When trigonal TiAsCl in P3m1, No. 156 ((0001) plane strained biaxially by +1%) is calculated with PBEsol0, the calculated E_gap is 2.0 eV. We ran PBE on trigonal InGaAsSb in P3m1, No. 156 ((0001) plane strained biaxially by -0.5%) and found that its calculated E_gap is 0.0 eV. When orthorhombic Mg₂NiCd₂Zn in F222, No. 22 (uniaxial strain ∥ [100]: +2%, transverse dimensions constant) is calculated with vdW-DF2, the calculated E_gap is 0.0 eV. When orthorhombic HfSnO₄ in Pmmn, No. 59 is calculated with B3LYP, the calculated E_gap is 3.8 eV. We ran r²SCAN on trigonal YScInN₃ in P3m1, No. 156 and found that its calculated E_gap is 1.5 eV. We ran SCAN on α-LiAlO₂ in R3̄m, No. 166 (+1% equibiaxial strain in (112̄0), other strain components zero) and found that its calculated E_gap is 7.5 eV. We ran TPSS on Nb2W2Mo in Cm (+3% biaxial strain in the (001) plane) and found that its calculated E_gap is 0.0 eV. When rhombohedral KNbO₃ (uniaxially strained by +0.5% along [112̄0]) is calculated with HSE06@PBE, the calculated E_gap is 4.2 eV. We ran HSE06 on MgGe2Br6 in P-3m1 (on the lattice of CdGe2Br6) and found that its calculated E_gap is 3.1 eV. We ran GW (G₀W₀@PBE) on bulk Janus 3R-MoSSe and found that its calculated E_gap is 1.0 eV. Measurements on MoSSe (P3m1) find an optical gap of 1.78 eV (film, 1 layer, 0 K, photoluminescence of the neutral exciton). We ran LDA+SOC on B1 InN (remark: doubtful: so small a gap may close between the k-points) and found that its calculated E_gap is 0.0 eV. When InN (P63mc) is measured, the band gap is 0.7 eV (approximate). We ran HSE06 on Cu3TaSe4 in P-43m and found that its calculated E_gap is 2.5 eV. Experiment gives Cu3TaSe4 (P-43m) a band gap of 2.35 eV. When monoclinic Sn₄Ge₃ in C2/m, No. 12 ((010) plane strained biaxially by +2.4%) is calculated with PBE, the calculated E_gap is 0.0 eV. We ran PBE+rVV10L on tetragonal Hf₄CP₄ in I4/mmm, No. 139 and found that its calculated E_gap is 0.0 eV. When rhombohedral Pt₃Se₄S₂ in R3, No. 146 ((0001) plane strained biaxially by +1%) is calculated with PBE+D3(BJ), the calculated E_gap is 0.0 eV. We ran PBE0@PBE on rhombohedral KHTa₂O₆ in R3, No. 146 and found that its calculated E_gap is 6.2 eV. When orthorhombic FeCoB in Ima2, No. 46 is calculated with r²SCAN, the calculated E_gap is 0.0 eV. We ran B3LYP on Hf2GeSiO8 in I-4m2 (on the lattice of Hf2SnSiO8) and found that its calculated E_gap is 6.4 eV. We ran TPSS on monoclinic BaSO₃ in P2₁/m, No. 11 (lattice fixed to that of PbSO₃) and found that its calculated E_gap is 4.5 eV. When trigonal InAlN₂ in P3m1, No. 156 (uniaxially strained by +1.5% along [0001]) is calculated with PBE, the calculated E_gap is 0.4 eV. In experiments on Al0.5In0.5N (alloy, wurtzite, P63mc), the optical gap is 2.56 eV (film, sputtered on sapphire, degenerate n-type 10^20-10^21 cm-3, Burstein-Moss shifted). We ran r²SCAN on Pb2ZrTaO6 in P4/mmm (-0.75% biaxial strain in the (001) plane) and found that its calculated E_gap is 0.0 eV. When RuNi in P3m1 is calculated with revTPSS, the calculated E_gap is 0.0 eV. We ran PBEsol on rhombohedral Ba₂LaSbO₆ in R3̄, No. 148 ([11̄00]–[112̄0] shear strain: +2.25%) and found that its calculated E_gap is 3.9 eV. When Lu2Sn2O7 in Fd-3m is calculated with HSE06, the calculated E_gap is 4.4 eV. We ran WC on cubic SrNaIn₂ in Fm3̄m, No. 225 and found that its calculated E_gap is 0.0 eV. We ran optB86b-vdW on Na2Nb2O3Se3 in R3 and found that its calculated E_gap is 0.6 eV. We ran r²SCAN on orthorhombic HgCdSeTe in Pmm2, No. 25 ((010) plane strained biaxially by -1.5%) (remark: doubtful: the gap is so narrow that the bands may be crossed or inverted) and found that its calculated E_gap is 0.1 eV. When a nanosheet of InS is calculated with HSE06@PBE, the calculated E_gap is 2.4 eV. We ran PBE on orthorhombic SrSi₆N₈ in Imm2, No. 44 and found that its calculated E_gap is 3.2 eV. Measurements on it find a band gap of 3.6 eV (powder, diffuse reflectance edge). We ran PBE on monoclinic Ga₇AlP₃As₅ in Pm, No. 6 ((001) plane strained biaxially by +2%) and found that its calculated E_gap is 0.7 eV. When ZnTe in F-43m is calculated with AM05+SOC, the calculated E_gap is 1.0 eV. When ZnTe (F-43m) is measured, the band gap is 2.39 eV (2 K). When orthorhombic CdHgH₂F₂ in Cmmm, No. 65 is calculated with LDA, the calculated E_gap is 0.0 eV.